DFT results

tetragonal PbTiO<sub>3</sub>, biaxially strained by +2.4% in the (001) plane; optB88-vdW; calculated band gap 1.8 eV
wurtzite AlAs; HSE06 hybrid DFT; calculated band gap 2.4 eV [experiment: AlAs (F-43m): band gap = 2.2 eV (298 K)]
wurtzite HgS; rSCAN; calculated band gap 0.0 eV [experiment: HgS (P3121): band gap = 2.1 eV (red form)]
tetragonal YInN<sub>2</sub> [P-4m2, tetragonal]; GW (G₀W₀@PBE); calculated band gap 1.3 eV
SnSi3 [P-4m2], -0.75% biaxial strain in the (001) plane; GGA-PBE; calculated band gap 0.2 eV
zinc-blende InP; PW91; calculated band gap 0.6 eV [experiment: band gap = 1.42 eV (zincblende)]
zinc-blende BP [F-43m, cubic], -3% strain along [111], no Poisson relaxation; HSE06 hybrid DFT; calculated band gap 1.8 eV [experiment: unstrained BP (F-43m): band gap = 2.0 eV (298 K)]
tetragonal ordered In<sub>0.25</sub>Ga<sub>0.5</sub>Al<sub>0.25</sub>As [P-42m, tetragonal]; HSE06@PBE; calculated band gap 1.2 eV
perovskite KMgF3 [Pm-3m]; GW (G₀W₀@PBE); calculated band gap 11.3 eV
hcp Sc [P63/mmc], -4.5% uniaxial strain along [0001], other dimensions held; GGA-PBEsol; calculated band gap 0.0 eV [experiment: unstrained Sc (P63/mmc): band gap = 0 eV (a metal, no gap)]
B2 ScMg [Pm-3m]; DFT-LDA; calculated band gap 0.0 eV
L12 ScGa<sub>3</sub>, biaxially strained by -1.5% in the (111) plane; GGA-PBE; calculated band gap 0.0 eV [experiment: unstrained ScGa3 (Pm-3m): band gap = 0 eV (a metal, no gap)]
CaC2-I [I4/mmm]; GGA-PBEsol; calculated band gap 1.1 eV
tetragonal ordered Mg<sub>0.5</sub>Zn<sub>0.5</sub>O [P4/mmm, tetragonal], biaxially strained by +1.6% in the (110) plane; GW (G₀W₀@PBE); calculated band gap 3.2 eV [experiment: Mg0.5Zn0.5O (alloy): band gap = 4.5 eV (film, metastable solid solution)]
trigonal Sc<sub>2</sub>AlN<sub>3</sub> [P-3m1, trigonal]; WC; calculated band gap 0.3 eV
rock-salt CsF; HSE06@PBE; calculated band gap 7.5 eV [experiment: band gap = 9.9 eV]
MgHgS2 [P-4m2]; GGA-PBEsol; calculated band gap 1.0 eV
CdHgS2 [P-4m2]; GGA-PBEsol; calculated band gap 0.2 eV
half-Heusler NbFeSb, 3 GPa; GW (G₀W₀@PBE); calculated band gap 0.3 eV [experiment: NbFeSb (F-43m) at ambient pressure: band gap = 0.51 eV (at an unstated temperature, from high-temperature transport measurements)]
antiperovskite K<sub>3</sub>OI, 2 GPa; GGA-PBEsol; calculated band gap 1.3 eV
trigonal CaBe<sub>2</sub>P<sub>2</sub> [P-3m1, trigonal], using the CaBe<sub>2</sub>As<sub>2</sub> cell parameters; GW (G₀W₀@PBE); calculated band gap 1.7 eV
alpha-quartz SiO2 [P3121], +2.4% uniaxial strain along [0001]; HSE06@PBE; calculated band gap 7.6 eV [experiment: unstrained SiO2 (P3221): optical gap = 9.65 eV (low-loss EELS onset)]
3R-CuAlO<sub>2</sub>, 8 GPa; GW (G₀W₀@PBE); calculated band gap 3.2 eV
beta1-NiZn [P4/mmm, tetragonal]; LDA (VWN); calculated band gap 0.0 eV
cubic MgO [Fm-3m, cubic], 3 GPa; GW (G₀W₀@PBE); calculated band gap 7.4 eV [experiment: MgO (rock-salt, Fm-3m) at ambient pressure: band gap = 7.8 eV (approximate)]
rhombohedral NaYS<sub>2</sub> [R-3m, rhombohedral]; GW (G₀W₀@PBE); calculated band gap 3.7 eV [experiment: NaYS2 (R-3m): band gap = 4.01 eV (doped, band edge in photoluminescence excitation)]
sphalerite ZnTe, 1 GPa; mBJ+SOC; calculated band gap 2.4 eV [experiment: ZnTe (F-43m) at ambient pressure: band gap = 2.28 eV (298 K)]
tetragonal YGaN<sub>2</sub> [P-4m2, tetragonal]; GW (G₀W₀@PBE); calculated band gap 1.2 eV
cubic In [Im-3m, cubic]; PW91; calculated band gap 0.0 eV [experiment: In (I4/mmm): band gap = 0 eV (a metal, no gap)]
trigonal SiC [P3m1, trigonal], 5 GPa; mBJ; calculated band gap 2.7 eV [experiment: SiC (phase not stated) at ambient pressure: band gap = 2.3 eV (298 K, one of two polymorphs)]
argutite (GeO<sub>2</sub>), +4.5% (100) biaxial strain, out-of-plane dimension fixed; PBE0@PBE; calculated band gap 2.6 eV [experiment: unstrained GeO2 (rutile, P42/mnm): band gap = 4.68 eV (10 K, optical absorption)]
spinel MgGa2O4 [Fd-3m]; HSE06@PBE; calculated band gap 5.0 eV